Simulation summary

## Al4AsSe3 (I4/mmm, #139)
DFT-PBEsol results
energy of formation: -0.5 eV per atom

## scandium copper tin sulfide (ScCuSnS3) (Cmc21, #36)
DFT (LDA) results
remark: doubtful: it includes the strain energy of another functional's geometry
energy of formation: -1.1 eV per atom

## yttrium scandium indium nitride (YSc4InN6) (P-3m1, #164)
PET-OMAD-S (machine-learned potential) results
energy of formation: -1.6 eV per atom

## platinum selenide (Pt3Se2) (R32, #155)
DFT-r2SCAN results
energy of formation: -0.1 eV per atom

## TiZn2Al intermetallic (P4/mmm, #123)
r2SCAN+SOC results
energy of formation: -0.4 eV per atom

## Cu2GeS3 (Cmc21)
optB88-vdW results
remark: doubtful: it includes the strain energy of another functional's geometry
energy of formation: -0.4 eV per atom
expt.: Cu2GeS3 (Cc): formation enthalpy = -214 kJ/mol (by electromotive force measurements)

## Sr2RhGa intermetallic (R3m, #160)
vdW-DF-cx results
energy of formation: -0.5 eV per atom

## Cu2CaSnSSe3 (Cm, #8)
r2SCAN+rVV10 results
energy of formation: -0.8 eV per atom

## Pt3S2SeOTe2 (Cm, #8)
DFT-r2SCAN results
remark: doubtful: it relaxed to a cell whose proportions differ from the given one's by over 8%
energy of formation: -0.4 eV per atom

## nickel zinc silicide (Ni3ZnSi2) (P6/mmm, #191)
DFT (LDA) results
energy of formation: -0.4 eV per atom

## Mg6AuZn intermetallic (I4/mmm, #139)
DFT-HSE06 results
remark: doubtful: it includes the strain energy of another functional's geometry
energy of formation: -0.2 eV per atom

## MgSc2Zn intermetallic (P4mm, #99)
DFT-PBEsol results
energy of formation: -0.1 eV per atom

## Sc2NS (R-3m)
DFT-PBEsol results
energy of formation: -2.0 eV per atom

## hafnium vanadium carbide (Hf3VC4) (Pm-3m, #221)
DFT (LDA) results
energy of formation: -0.8 eV per atom

## silver bismuth gallium telluride (Ag2BiGaTe4) (I-4, #82)
MACE-MPA-0 (machine-learned potential) results
energy of formation: -0.2 eV per atom

## cadmium manganese telluride (CdMnTe2) (Pmm2, #25)
MACE-MPA-0 (machine-learned potential) results
remark: not the ground state
energy of formation: -0.3 eV per atom